According to r2SCANh, Fe2Mo3O12 (Pbcn) has a volume of 16.4 Å³ per atom.
At the HSE06 level, 2H-MoS<sub>2</sub> shows a calculated least direct gap of 2.08 eV and a calculated band gap with spin-orbit coupling of 1.45 eV.
According to r2SCAN, SrSc3S4 (R-3m) has a bulk modulus of 90 GPa.
According to r2SCAN+rVV10, hexagonal LiCaAs (P6<sub>3</sub>/mmc) has a density of 3.30 g/cm³ and a cohesive energy of 3.51 eV/atom.
According to r2SCAN, cubic NbRhSn (F-43m) has a magnetic moment of 0.00 μB per atom.
At the r2SCAN+U level, Sr7LaMn8Se8O48 (P1) shows a bulk modulus of 121 GPa.
According to HSE06, paramelaconite (Cu<sub>4</sub>O<sub>3</sub>) has a calculated least direct gap of 2.50 eV. Experimentally, Cu4O3 (tetragonal paramelaconite, I41/amd) has a smallest direct gap of 1.65 eV (film, UV-vis transmittance and reflectance).
According to r2SCAN, tetragonal Hf<sub>4</sub>TaGe<sub>3</sub> (I4/mcm) has a mean energy of a set of vacancies of 2.12 eV.
At the r2SCAN level, rhombohedral La<sub>4</sub>CuAl<sub>3</sub>O<sub>12</sub> (R-3c) shows a shear modulus of 88 GPa and a Young's modulus of 230 GPa.
At the r2SCAN level, rhombohedral Tm<sub>6</sub>Ni<sub>13</sub>Zn<sub>3</sub> (R-3m) (remark: 4f moments left out) shows a magnetic moment of 0.00 μB per atom.
At the r2SCAN+rVV10 level, the neutral point defect V<sub>S</sub> in monoclinic BaSc<sub>2</sub>ZrS<sub>6</sub> (C2/m) (S-rich) shows a formation energy of 4.36 eV.
At the r2SCAN+U level, double perovskite Sr<sub>2</sub>NiIrO<sub>6</sub> (P2<sub>1</sub>/c) shows a density of 7.12 g/cm³ and an energy above competing phases of -39 meV/atom.